Computed values

Formula	Space group	Method	Result	measured
Zr2GaN	R-3m, rhombohedral	r2SCAN	shear modulus 82.8 GPa; Young's modulus 210 GPa; Poisson ratio 0.27; density 6.88 g/cm³; hydrostatic bulk modulus 152 GPa; universal anisotropy index 0.95	-
MgCo2Ge	Fm-3m, cubic	r2SCAN	interband ε2 (0.5 eV) 20; interband ε2 (0.75 eV) 18; interband ε2 (1 eV) 21; interband ε2 (1.25 eV) 23; interband ε2 (1.5 eV) 25; interband ε2 (2 eV) 21	-
DyRuGa3	Pm-3m, cubic	r2SCAN	colour CIELAB (L*) 78; colour CIELAB (a*) -2; colour CIELAB (b*) 3; colour CIELAB (C*) 4	-
Rb2BaCu2H6	C2/m, monoclinic	r2SCAN	electron density of states mass 0.64 m_e; effective density of conduction states at 300 K 1.3e+19 per cm³; distance to the next conduction band 1.62 eV; hole mass 3.1 m_e; hole density of states mass 7.5 m_e; effective density of valence states at 300 K 5.1e+20 per cm³	-
Na3In3TeS8	R-3m	r2SCAN	hole mass (in the ab plane) 0.90 m_e; hole mass (along c) 6.5 m_e	-
HfZn2Sn	P4/mmm, tetragonal	r2SCAN	plasma frequency 5.97 eV; rms Fermi velocity 8.81 ×10⁵ m/s; resistivity times mean free path 13.5 ×10⁻¹⁶ Ω m²; lowest plasma frequency 5.96 eV; highest plasma frequency 5.97 eV; resistivity times mean free path along best axis 13.5 ×10⁻¹⁶ Ω m²	-
Ti2MnRu	P4/mmm	r2SCAN	log moment slope with log volume 6.47; hydrostatic bulk modulus 153 GPa	-
C18H14N4O6Zn	P-1	r2SCAN+rVV10	volume 9.3 Å³ per atom	volume 9.82 Å³/atom (296 K, diffraction)